First-principles data

Q: What does DFT-r2SCAN give for ScVO4 in P2/c (remark: doubtful: two programs disagree under PBEsol)?
A: The static k value is 63.9.

Task: estimate the DFT-PBEsol result for FeAuBi₃ in P2₁/m.
Answer: bulk elastic modulus 64 GPa

Task: estimate the DFT-HSE06 result for ordered Sn₀.₅Ge₀.₅ in R3̄m (+2% equibiaxial strain in (0001), other strain components zero).
Answer: calculated E_gap 0.00 eV

Q: What does HSE06+BSE give for MgSnO2 in I4mm (-0.5% biaxial strain in the (100) plane)?
A: The index of refraction n at a wavelength of 589 nm accounting for electron-hole attraction is 2.338.

Task: estimate the DFT-PBEsol result for NaLuSb₂O₆ in R3.
Answer: me* 0.46 m₀

Task: estimate the DFT-HSE06 result for Be₂Zn₃STe₄ in R3m.
Answer: calculated smallest direct gap 1.874 eV and hole effective mass mh* harmonically averaged over directions 0.296 m₀

Task: estimate the LDA (VWN) result for CoPt3Al4 in R3 (at 6 GPa).
Answer: density of electronic states g(E) within roughly 0.2 eV on either side of the Fermi level 0.584 states/eV per atom

Task: estimate the HSE03+SOC result for MgLaY in Cmcm.
Answer: density of electronic states g(E) within roughly 0.2 eV on either side of the Fermi level 0.930 states/eV per atom

Task: estimate the SevenNet-l3i5+D3(BJ) (machine-learned potential) result for ordered Zn₀.₅Hg₀.₅Se in P3m1.
Answer: volume 26.1 Å³/atom

Task: estimate the DFT-r2SCAN result for ordered In₀.₆Ga₀.₂Al₀.₂P in R3m.
Answer: me* 0.13 m₀

Q: What does DFT-HSE06 give for Li₂HgGeTe₄ in I4̄2m?
A: The volume is 31.0 Å³/atom.

Task: estimate the SevenNet-l3i5 (machine-learned potential) result for TaMo₅ in Cmmm.
Answer: formation energy from the elements -0.12 eV/atom

Q: What does DFT-HSE06 give for TiAuAl in F4̄3m (with the lattice vectors of HfAuAl)?
A: The calculated E_gap is 0.97 eV.

Q: What does WC give for BaYNO in P4/mmm?
A: The volume is 17.8 Å³/atom.

Q: What does MACE-MPA-0 (machine-learned potential) give for SnPb3STe3 in Pmm2?
A: The formation energy from the elements is -0.41 eV/atom.

Q: What does DFT-r2SCAN give for VNbWC₃ in I4mm (+1.5% uniaxial deformation along [100], cell otherwise fixed)?
A: The lowest zone-centre optic mode frequency (negative when imaginary) is 129.9 cm^-1.

Q: What does SevenNet-l3i5 (machine-learned potential) give for CoNiW₂P₄ in P3̄m1?
A: The formation energy from the elements is -0.53 eV/atom.

Q: What does DFT-r2SCAN give for AlB2-type TiB2 in P6/mmm (+2.4% biaxial strain in the (10-10) plane)?
A: The lowest zone-centre optic mode frequency (negative when imaginary) is 471.8 cm^-1.

Task: estimate the HSE12 result for YZnGa in P63mc (at 12 GPa) (remark: without LO-TO splitting).
Answer: maximum zone-center phonon frequency (no LO-TO splitting) 256 cm^-1

Task: estimate the DFT-PBEsol result for Sc₂TeS₂ in Cc.
Answer: ω_max(Γ) of the simulation cell 328.1 cm^-1 and E_mix (ref. Sc₂S₃ and Sc₂Te₃, both C2/c) 59.31 meV atom⁻¹

Task: estimate the MS2 result for V₂SiSb₃ in P4̄m2.
Answer: volume 18.1 Å³/atom

Q: What does HISS give for TaSi in I4₁md?
A: The lowest zone-centre optic mode frequency (negative when imaginary) is 97.44 cm^-1.

Q: What does PET-OMat-S (machine-learned potential) give for AuCrS2 in R-3m (-1% biaxial strain in the (10-10) plane)?
A: The ω_max(Γ) of the simulation cell is 426.6 cm^-1, the strain energy is 2.643 meV atom⁻¹ and the mean in-plane stress (negative in compression) is -2.179 GPa.

Task: estimate the PET-OMAD-S (machine-learned potential) result for Sc₂Sb in P4/nmm.
Answer: volume 22.4 Å³/atom
Experiment gives it a volume of 23.09 Å³/atom (293 K, diffraction).